Within PBEsol, cubic perovskite PbZrO<sub>3</sub> is found to have a volume of 14.2 Å³ per atom. Measurements on PbZrO3 (Pbam) find a volume of 14.25 Å³/atom (300 K, diffraction). Within PET-MAD-S 1.6 (machine-learned potential), WTiO<sub>4</sub> (Cmmm, orthorhombic) (+3% uniaxial deformation along [010]) is found to have a volume of 11.0 Å³ per atom. H<sub>2</sub>TaNbO<sub>6</sub> (R-3, rhombohedral) was studied in SevenNet-l3i5 (machine-learned potential), where its volume equals 9.1 Å³ per atom. AlB<sub>5</sub>P<sub>6</sub> (P-62m, hexagonal) was studied in GFN1-xTB (tight binding), where its volume equals 17.5 Å³ per atom.